Simulation summary

When chalcopyrite GaCuSe2 is calculated with LAK, the aggregate shear modulus is 33.8 GPa, the polycrystalline elastic modulus E is 86.2 GPa, the Poisson's ratio (polycrystalline average) is 0.276, the c11 is 92.8 GPa, the c12 is 48.1 GPa and the c13 is 51.0 GPa.

When orthorhombic W3Al2O12 is calculated with DFT-PBE, the aggregate shear modulus is 39.9 GPa, the polycrystalline elastic modulus E is 98.9 GPa, the Poisson's ratio (polycrystalline average) is 0.240, the c11 is 92.9 GPa, the c12 is 26.1 GPa and the c13 is 28.6 GPa.

Measurements on AlTi (γ, P4/mmm) find a shear modulus of 70.1 GPa, a Young's modulus of 170 GPa (approximate value) and a Poisson's ratio of 0.238. When γ-AlTi (space group P4/mmm) is calculated with DFT (LDA), the aggregate shear modulus is 71.6 GPa, the polycrystalline elastic modulus E is 181 GPa, the Poisson's ratio (polycrystalline average) is 0.264, the c11 is 217 GPa, the c12 is 68.7 GPa and the c13 is 100 GPa.

In the lab, Sr (Fm-3m) shows a shear modulus of 6.03 GPa (α (A1), 298 K), a Young's modulus of 16 GPa (fcc), a Poisson's ratio of 0.28 (fcc, polycrystal, derived from measured elastic moduli), a C11 of 17 GPa (from measured phonon spectra) and a C12 of 12.04 GPa (from measured phonon spectra). We ran PBE+D3 on Sr (space group Fm-3m) and found that its aggregate shear modulus is 7.15 GPa, its polycrystalline elastic modulus E is 18.0 GPa, its Poisson's ratio (polycrystalline average) is 0.260, its c11 is 15.2 GPa, its c12 is 11.2 GPa and its c13 is 11.2 GPa.